| Compound | Space group | System | observed | Theory | Remark | Result |
|---|---|---|---|---|---|---|
| ScInGa2O6 | R3 | - | - | rSCAN | doubtful | harmonic mean of the directional hole effective masses 1.887 mₑ |
| zinc-blende indium(III) nitride | - | -4.5% biaxial strain parallel to (001), zero out-of-plane strain | InN (F-43m): highest zone-centre phonon 457 cm⁻¹ (film, Raman scattering) | GGA-PBE | without LO-TO splitting | highest Γ-point phonon frequency 516 cm⁻¹ |
| TaNbS5 | Pm | - | - | GGA-PBE | - | enthalpy of formation -0.61 eV atom⁻¹ |
| In2AlSbAs2 | P3m1 | - | - | GGA-PBE | - | enthalpy of formation -0.21 eV atom⁻¹ |
| Sr2VNbO6 | P4/mmm | - | - | PET-OMat-S (machine-learned potential) | - | average volume per atom 13.1 Å³ per atom |
| TiCoAl2 | Pmn21 | - | - | PET-OMat-S (machine-learned potential) | without LO-TO splitting | highest Γ-point phonon frequency 394 cm⁻¹ |
| CuPt-ordered In2PAs | - | - | - | GGA-PBEsol | - | average volume per atom 26.8 Å³ per atom |
| CuZnO2 | P-4m2 | - | - | GGA-PBE | - | average volume per atom 12.0 Å³ per atom |
| LaLi | Pm-3m | using the LaMg cell parameters | - | PET-OMAD-S (machine-learned potential) | without LO-TO splitting | highest Γ-point phonon frequency 275 cm⁻¹ |
| TiGeC2 | P3m1 | - | - | SevenNet-l3i5 (machine-learned potential) | - | bulk modulus 174 GPa |
| FeCo2Ni | P-6m2 | - | - | GGA-PBEsol | doubtful | near-Fermi-level density of states (DOS, window half-width ≈ 0.2 eV) 1.083 states/eV per atom |
| tetragonal YC2 | I4/mmm | - | - | r²SCAN | without LO-TO splitting | highest Γ-point phonon frequency 1680 cm⁻¹ |
| RuNiAl4 | R-3m | - | - | PET-OMat-S (machine-learned potential) | - | Voigt–Reuss–Hill shear modulus 36.77 GPa; Hill-averaged Young's modulus 99.64 GPa; elastic constant C11 161.4 GPa; elastic constant C12 90.18 GPa; elastic constant C13 88.70 GPa; elastic constant C33 172.9 GPa |
| PbZnSSe | Pmm2 | - | - | PET-MAD-S 1.6 (machine-learned potential) | - | average volume per atom 25.9 Å³ per atom |
| InGa2N3 | P3m1 | - | - | GGA-PBEsol | doubtful: it includes the strain energy of another functional's geometry | enthalpy of formation -0.34 eV atom⁻¹ |
| Zr2FeBiTe2 | P-4m2 | (001) in-plane biaxial strain of +3% | - | GGA-PBEsol | - | lattice strain Δd/d0 of the (001) planes -2.583 % |
| Ga4PAs3 | R3m | -4.5% uniaxial strain along [0001], other dimensions held | - | PET-OMAD-S (machine-learned potential) | - | total energy per atom referenced to zero strain 19.82 meV per atom; uniaxial normal stress (compression negative) -6.594 GPa |
| SiGe | C2/m | - | - | GGA-PBEsol | doubtful | electron effective mass 0.28 mₑ |
| ZnS3 | P-4m2 | - | - | GGA-PBE | - | average volume per atom 18.4 Å³ per atom |
| NiRuAl2 | P4/mmm | - | - | r²SCAN | - | enthalpy of formation -0.75 eV atom⁻¹ |
| NbMnGe | P-62m | - | - | GGA-PBEsol | - | near-Fermi-level density of states (DOS, window half-width ≈ 0.2 eV) 0.674 states/eV per atom; spin polarization around the Fermi energy 30.88 %; maximum local spin moment 0.823 μB |
| LiIn | Fd-3m | on the lattice of LiCd | - | LDA (VWN) | - | near-Fermi-level density of states (DOS, window half-width ≈ 0.2 eV) 0.179 states/eV per atom; ⟨vF⟩ 6.039 10⁵ m/s |
| LaY2LuO6 | P3m1 | +1.5% uniaxial strain along [0001] | - | GGA-PBE | - | mean lateral strain ε_lat -0.371 % |
| Fe2PtPdNi8 | Pm | -1.5% [001] uniaxial strain | - | SevenNet-l3i5 (machine-learned potential) | - | average volume per atom 11.7 Å³ per atom |